Comparing methods with experiment: formation energy

Ba2SiO4 (Pnma): calculated: r²SCAN -3.159 eV/atom | experiment: -2284.9 kJ/mol, or -3.383 eV/atom (formation enthalpy, 298 K); -2297 kJ/mol, or -3.401 eV/atom (formation enthalpy, 298 K, calorimetry)
PrBr3 (P63/m): calculated: r²SCAN+rVV10 -2.197 eV/atom | experiment: -891.4 kJ/mol, or -2.31 eV/atom (formation enthalpy, 298 K); -891.2 kJ/mol, or -2.309 eV/atom (formation enthalpy, 298.15 K); -225 kcal/mol, or -2.44 eV/atom (formation enthalpy, 298 K)
Cs2U2O7 (C2/m): calculated: GGA-PBEsol -2.824 eV/atom; r²SCAN+U -2.985 eV/atom; r²SCAN -3.031 eV/atom | experiment: -3220 kJ/mol, or -3.0339 eV/atom (formation enthalpy, 298.15 K); -3225.5 kJ/mol, or -3.0391 eV/atom (formation enthalpy, single crystal, 298.15 K, recalculated with revised auxiliary data, solution calorimetry)
fluorite UO2: calculated: r²SCAN, corrected for spin-orbit coupling -3.677 eV/atom; PET-OMat (a learned potential that was trained on PBE), at its own relaxed structure and not DFT's -3.287 eV/atom; r²SCAN -3.671 eV/atom; PBE0 -3.85 eV/atom; HSE -3.785 eV/atom; DFT-LDA -3.525 eV/atom; r²SCAN+rVV10 -3.692 eV/atom; revPBE -3.095 eV/atom | experiment: -1084 kJ/mol, or -3.745 eV/atom (formation enthalpy, CaF2 type, 298 K); -270 kcal/mol, or -3.9 eV/atom (formation enthalpy, fluorite)
hexagonal Eu(OH)3: calculated: r²SCAN -1.83 eV/atom; r²SCAN+rVV10 -1.885 eV/atom | experiment: -1332 kJ/mol, or -1.972 eV/atom (formation enthalpy, 298 K)
pyrargyrite (Ag3SbS3): calculated: r²SCAN+rVV10 -0.132 eV/atom; GGA-PBEsol -0.136 eV/atom; GGA-PBE -0.144 eV/atom; HSE -0.216 eV/atom; r²SCAN -0.209 eV/atom; PET-OMAD-S (machine-learned potential) -0.127 eV/atom | experiment: -141 kJ/mol, or -0.209 eV per atom (formation enthalpy, at 298 K, by electromotive force measurements); -141 kJ/mol, or -0.2088 eV/atom (formation enthalpy, powder, 298 K, EMF with solid electrolyte)
(NH4)(N3) (Pmna): calculated: r²SCAN+rVV10 -0.081 eV/atom | experiment: 115.5 kJ/mol, or 0.1496 eV/atom (formation enthalpy, solid, 298 K); 112.1 kJ/mol, or 0.1452 eV/atom (formation enthalpy, thermochemical measurement); 27.6 kcal/mol, or 0.15 eV/atom (formation enthalpy, solid, single crystal, 298 K); 115 kJ/mol, or 0.149 eV/atom (formation enthalpy, solid, 298.15 K)
CdAs2 (I4122): calculated: PBEsol+D3 -0.047 eV/atom; r²SCAN+rVV10 -0.131 eV/atom; r²SCAN -0.151 eV/atom; DFT-LDA -0.03 eV/atom; HSE -0.134 eV/atom; PET-OMAD-S (machine-learned potential) -0.041 eV/atom; GGA-PBEsol -0.039 eV/atom; SevenNet-0 (machine-learned potential) -0.096 eV/atom | experiment: -4.2 kcal/mol, or -0.0607 eV/atom (formation enthalpy, 298 K); -23.4 kJ/mol, or -0.08084 eV/atom (formation enthalpy, emf of a molten-salt cell); -23.4 kJ/mol, or -0.0808 eV per atom (formation enthalpy, by electromotive force measurements); -17.6 kJ/mol, or -0.0608 eV/atom (formation enthalpy, 298.15 K)